{"compound": "orthorhombic BiSc₃S₂", "space_group": "No. 71", "method": "DFT (LDA)", "remark": "doubtful: it includes the strain energy of another functional's geometry", "formation energy per atom [eV per atom]": -1.62}
{"compound": "MgMn2Hg2Te5", "space_group": "Cm", "system": "spins alternating (010) planes", "method": "DFT-r2SCAN", "mass per unit volume [g/cc]": 5.812, "mean nearest-neighbour (NN) spacing [Å]": 2.761}
{"compound": "cubic AlWBa₂O₆", "space_group": "No. 225", "method": "DFT-r2SCAN", "B0 [GPa]": 183}
{"compound": "trigonal Ga₂ScYO₆", "space_group": "No. 147", "method": "MACE-MPA-0 (machine-learned potential)", "formation energy per atom [eV per atom]": -2.87}
{"compound": "orthorhombic SiO₂ (silicon dioxide)", "space_group": "No. 40", "system": "8 GPa", "method": "DFT-HSE06", "volume per atom [Å³ per atom]": 12.5, "experiment": "SiO2 (P3121) at ambient pressure: volume 12.56 Å³/atom (diffraction)"}
{"compound": "monoclinic OsS₂Br₁₂", "space_group": "No. 12", "system": "0.5 GPa", "method": "HISS", "total magnetic moment per atom [μ_B/atom]": 0.13}
{"compound": "trigonal Al₃Co₂", "space_group": "No. 164", "method": "PET-OMat-S (machine-learned potential)", "B0 [GPa]": 136}
{"compound": "hexagonal Ir₃PuB₂", "space_group": "No. 191", "system": "(0001)-plane biaxial strain: +1.6%", "method": "DFT-PBEsol", "volume per atom [Å³ per atom]": 13.4}
{"compound": "hexagonal SnMn₃", "system": "2 GPa", "method": "SevenNet-l3i5 (machine-learned potential)", "volume per atom [Å³ per atom]": 14.0, "experiment": "SnMn3 (P63/mmc) at ambient pressure: volume 15.77 Å³/atom (diffraction)"}
{"compound": "monoclinic InHf₂Te₄", "space_group": "No. 10", "method": "DFT-PBEsol", "formation energy per atom [eV per atom]": -0.65}
{"compound": "HfZrO4", "space_group": "Cmmm", "system": "+1.5% shear strain between [100] and [001]", "method": "DFT-HSE06", "mean nearest-neighbour (NN) spacing [Å]": 2.082, "shortest center-to-vertex distance in the O coordination polyhedron [Å]": 2.078, "longest center-to-vertex distance in the O coordination polyhedron [Å]": 2.104}
{"compound": "bcc chromium metal", "method": "DFT-PBEsol", "C44 [GPa]": 106.0, "isotropic Poisson ratio (VRH)": 0.296, "longitudinal wave velocity of the polycrystalline aggregate [km s⁻¹]": 7.735, "shear sound speed (polycrystalline) [km s⁻¹]": 4.164, "Debye characteristic temperature from elastic data [K]": 620.1, "experiment": "C44 99 GPa (bcc, 298 K), Poisson's ratio 0.209 (polycrystal), longitudinal speed of sound 6.65 km/s (polycrystal, 293 K), transverse speed of sound 4.03 km/s (polycrystal, 293 K), Debye temperature 630 K (bcc)"}
{"compound": "trigonal ZnLiNaO₂", "space_group": "No. 156", "system": "uniaxially strained by -3.6% along [0001]", "method": "DFT-PBEsol", "direction-averaged hole mass mh (harmonic mean) [m_0]": 1.099, "strain energy per atom [meV per atom]": 5.030, "uniaxial stress (tension positive) [GPa]": -3.870}
{"compound": "tetragonal MnHf₄", "space_group": "No. 87", "method": "DFT-HSE06", "formation energy per atom [eV per atom]": 0.24}
{"compound": "orthorhombic Al₃InN₂As₂", "space_group": "No. 35", "method": "BEEF-vdW", "formation energy per atom [eV per atom]": -0.38}
{"compound": "HfV4Mo", "space_group": "Cmmm", "method": "HISS", "electronic density of states near the Fermi level (within about 0.2 eV) [states/eV per atom]": 0.733}
{"compound": "triclinic C₁₈H₁₂Br₄", "space_group": "No. 2", "method": "rVV10", "volume per atom [Å³ per atom]": 12.5}
{"compound": "tetragonal ZnMgC", "space_group": "No. 93", "method": "DFT-HSE06", "volume per atom [Å³ per atom]": 12.3}
{"compound": "tetragonal AgLaC", "space_group": "No. 129", "method": "DFT-r2SCAN", "electronic density of states near the Fermi level (within about 0.2 eV) [states/eV per atom]": 0.438}
{"compound": "orthorhombic MgIn₂O₄ (magnesium indium oxide)", "space_group": "No. 64", "method": "SevenNet-0+D3(BJ) (machine-learned potential)", "volume per atom [Å³ per atom]": 12.6}
{"compound": "tetragonal Li₂BaO₂", "space_group": "No. 141", "method": "DFT (LDA)", "electron effective mass [m_0]": 0.41}
{"compound": "monoclinic ScOI (scandium oxyiodide)", "space_group": "No. 13", "system": "using the FeOI cell parameters", "method": "rVV10", "electron effective mass [m_0]": 1.28}
{"compound": "tetragonal NiCaO₂", "space_group": "No. 123", "method": "PBEsol+DMFT", "max. long-lived d moment (PM state) [μ_B]": 1.765, "largest unscreened (instantaneous) d-shell local moment [μ_B]": 1.837}
{"compound": "CdHg2S2Se", "space_group": "Cmc21", "system": "at 4.5 GPa", "method": "DFT-PBEsol", "volume per atom [Å³ per atom]": 24.7}
{"compound": "monoclinic Sn₂TaS₂Se₄", "space_group": "No. 12", "system": "+0.75% [010]/[100] shear strain", "method": "DFT (LDA)", "calculated band gap Eg [eV]": 0.00}
{"compound": "orthorhombic ReRb₃O₄", "space_group": "No. 44", "system": "+2.4% [001] uniaxial strain, lateral dimensions fixed", "method": "r2SCAN0", "calculated minimum vertical band gap [eV]": 4.181, "median energy of optical excitations [eV]": 9.983}
{"compound": "hexagonal CuMo₄GeC₂", "space_group": "No. 187", "method": "r2SCAN+SOC", "formation energy per atom [eV per atom]": 0.03}
{"compound": "tetragonal SnFe₂Ti", "space_group": "No. 123", "system": "using the TiFe₂Al cell parameters", "method": "DFT-r2SCAN", "total magnetic moment per atom [μ_B/atom]": 0.00}
{"compound": "monoclinic Pd₃Co₇Fe₂", "space_group": "No. 8", "method": "BEEF-vdW", "remark": "doubtful: it includes the strain energy of another functional's geometry", "formation energy per atom [eV per atom]": 0.07}
{"compound": "orthorhombic TaSe₅", "space_group": "No. 63", "system": "3 GPa", "method": "r2SCAN+D3(BJ)", "unit-cell parameter a [Å]": 3.467, "lattice constant b [Å]": 12.82, "lattice constant c [Å]": 12.32, "mass per unit volume [g/cc]": 6.985, "mean nearest-neighbour (NN) spacing [Å]": 2.512, "shortest center-to-vertex distance in the Se coordination polyhedron [Å]": 2.344}
{"compound": "cubic Mo₂Ta", "space_group": "No. 227", "method": "MS-B86bl", "electronic density of states near the Fermi level (within about 0.2 eV) [states/eV per atom]": 1.021}
{"compound": "tetragonal AgMgRbTe₂", "space_group": "No. 119", "method": "PBEsol+D3(BJ)", "Voigt–Reuss–Hill shear modulus [GPa]": 14.83, "E_Hill [GPa]": 38.17, "C11 [GPa]": 58.73, "C12 [GPa]": 15.20, "C13 [GPa]": 17.38}